Computed values

monoclinic C12H12S4 (space group P21/c, #14) (under 6 GPa) was studied in TASK, where its me* equals 3.80 m0. Within r2SCAN, orthorhombic PdFe5Pt2 (space group Imm2, #44) is found to have an average DOS within approximately ±0.2 eV of the Fermi level of 0.865 states/eV per atom, a spin polarization near the Fermi level of -67.98 % and a largest local magnetic moment (spin contribution) of 3.034 μB. Within GAM, monoclinic MoVB2 (space group Cc, #9) (remark: doubtful: it includes the strain energy of another functional's geometry) is found to have an energy relative to the Amm2 ordering of 19.11 meV atom⁻¹. Within r2SCAN+D3(BJ), monoclinic HfCu2Te3 (space group P21/m, #11) is found to have an E_f of -0.51 eV/atom. monoclinic ZrHfSi4C6 (space group Cm, #8) was studied in HSE06, where its computed minimum direct band gap equals 1.171 eV and its median energy of optical excitations equals 5.565 eV. cubic Cd2Ca6N (space group Fm-3m, #225) (+0.5% equibiaxial strain in (111)) was studied in r2SCAN, where its mean atomic volume equals 28.8 Å^3/atom. C10H14O4Pt (space group P-1) (at 2 GPa) was studied in HSE06+D3(BJ) (remark: doubtful), where its harmonic mean of the directional hole effective masses equals 1.493 m0. monoclinic C18H16Se2 (space group P21/c, #14) was studied in HSE06+D3(BJ), where its computed band gap equals 3.29 eV. Within HSE06@PBE, orthorhombic Ga2PbTe4 (space group Cccm, #66) is found to have a computed band gap of 1.24 eV. cubic HgAgCr4Se8 (space group F-43m, #216) (tetrahedral spin order) was studied in PBEsol, where its average nearest-neighbour interatomic distance equals 2.508 angstrom. triclinic C12H12Cl4N2Pd (space group P-1, #2) was studied in PET-OMat-S+D3(BJ) (machine-learned potential), where its mean atomic volume equals 11.4 Å^3/atom. Experiment gives it a volume of 11.74 Å³/atom (193 K, diffraction). Pt2Si (space group P-62m) (+3.38% shear strain between [0001] and [1-100]) was studied in HSE06, where its average DOS within approximately ±0.2 eV of the Fermi level equals 0.164 states/eV per atom. orthorhombic Ni2TiZrGe2 (space group Pmn21, #31) was studied in SevenNet-0 (machine-learned potential) (remark: without LO-TO splitting), where its ω_max(Γ) equals 250 cm^-1. Within r2SCAN, monoclinic Mg2N2S (space group C2/m, #12) is found to have a calculated density of 2.692 g/cc, an average nearest-neighbour interatomic distance of 1.893 angstrom, a lattice parameter along the a axis of 6.809 angstrom, a unit cell dimension b of 3.453 angstrom, a unit cell dimension c of 5.956 angstrom and an interaxial angle β in the conventional cell of 106.8 degrees. Sc2Ti2O7 (space group Fd-3m) (at 4 GPa) was studied in r2SCAN, where its mean atomic volume equals 10.6 Å^3/atom. rocksalt CeN (+1% equibiaxial strain in (111)) was studied in LAK, where its mean atomic volume equals 16.8 Å^3/atom. In experiments on unstrained CeN (Fm-3m), the volume is 15.73 Å³/atom (diffraction).